Computed values

formula & symmetry & system & theory & atomic volume [Å^3/atom] & experiment \\
\hline
Cu2PS4 & #121 & biaxial ε_∥ = +2.4%, (001) plane & r2SCAN+D3(BJ)-ATM & 19.1 & - \\
SrMg4 & Fmmm & - & PBEsol & 29.1 & SrMg4 (P63/mmc): volume 30.15 Å³/atom (diffraction) \\
Cu2RhMo & #123 & - & PET-MAD-S 1.6 (machine-learned potential) & 13.4 & - \\
Al3Cu & #15 & - & N12 & 14.6 & - \\
CaLaRu2Sn2 & P4mm & +3% biaxial strain in the (001) plane & HSE12s & 25.4 & - \\
CdRb2F2Cl2 & #139 & - & r2SCAN & 23.7 & - \\
Cd2HgZn2Se5 & R3m & - & PBEsol & 25.9 & - \\
Cu2AgZn3 & #123 & - & PBEsol & 13.3 & - \\
cotunnite hafnium oxide & #62 & biaxial ε_∥ = -1.2%, (001) plane & HSE06 & 9.8 & unstrained HfO2 (P21/c): volume 11.53 Å³/atom (diffraction) \\
Mg4GeSe5 & I4/m & +1% biaxial strain in the (001) plane & TPSS & 21.4 & - \\
Ta3C2Si & #194 & - & vdW-DF2 & 13.7 & - \\
H5NI2 & #44 & - & r2SCAN+D3(BJ) & 19.4 & - \\
SrBaO4 & #65 & - & r2SCAN & 15.4 & - \\
AuRbC2 & #123 & - & TM & 25.4 & - \\
AlGa4As2Sb3 & #8 & - & HSE06 & 26.5 & - \\
SnSc2Se & #166 & - & MACE-MPA-0 (machine-learned potential) & 22.6 & - \\